Simulation summary

[r2SCAN+rVV10, from the optical spectrum] tetragonal Li₂TlBi₂ (I4mm): ħω_p (Drude) = 6.61 eV
[r2SCAN] CaPbSe2 (R-3m): clamped-ion dielectric permittivity ε(∞) = 7.72, frequency of the lowest-lying optical mode = 57 cm⁻¹, highest zone-centre vibrational frequency including the LO shift = 242 cm⁻¹, total width of the hyperbolic bands = 123 cm⁻¹
[r2SCAN, from the Fermi surface] tetragonal TaOs (P4/mmm): average unscreened plasma frequency = 7.08 eV
[r2SCAN+rVV10] triclinic PtRhSeBr₅ (P1̄): conduction-band effective mass = 1.42 m₀
[r2SCAN with independent particles and HSE06's gap, at 589 nm] clinopyroxene CaZnGe₂O₆: refractive-index anisotropy Δn at 589 nm (when below the direct energy gap) = 0.050, n at 589 nm (for ħω < direct Eg) = 1.83
[PBEsol] tetragonal Sc₂OsAg₂ (I4/mmm): mean atomic volume = 17.2 A^3/atom
[r2SCAN+rVV10] orthorhombic Cs₂Pd₃Se₄ (Fmmm): ρ = 5.89 g/cm³, decomposition energy ΔEd (compound minus competing phases) = -77 meV/atom, E_coh = 3.71 eV per atom
[HSE06] orthorhombic KFe₂AsSe (Amm2): calculated Eg^dir = 1.75 eV
[r2SCAN] tetragonal Li₂RhBeP₂ (P4̄m2): heat of formation = -0.62 eV per atom
[harmonic phonons (r2SCAN, with PBEsol's Born charges)] cubic GdIrH₆ (F4̄3m), element: H: r2SCAN frequency of the lowest optical mode at Γ (negative values denote imaginary frequencies) = 134 cm⁻¹, highest zone-centre mode frequency from r²SCAN, neglecting LO–TO splitting = 2097 cm⁻¹, lowest phonon frequency at cell-doubling wave vectors from r2SCAN (negative values denote imaginary modes) = 50 cm⁻¹, most negative vibrational frequency with the r2SCAN meta-GGA (0 if all frequencies are real) = 0 cm⁻¹, highest phonon frequency calculated with r2SCAN = 2097 cm⁻¹, r2SCAN phonon frequency averaged over all modes = 903 cm⁻¹
[r2SCAN] cubic thallium cadmium fluoride (Pm3̄m): ρ = 7.24 g/cm³, decomposition energy ΔEd (compound minus competing phases) = 8 meV/atom, E_coh = 3.41 eV per atom; vs measured: density 7.309 g/cm³ (perovskite (cubic), 298 K, X-ray)
[HSE06] HgBr2 (Cmc21): calculated Eg^dir = 3.24 eV; vs measured: band gap 3.3 eV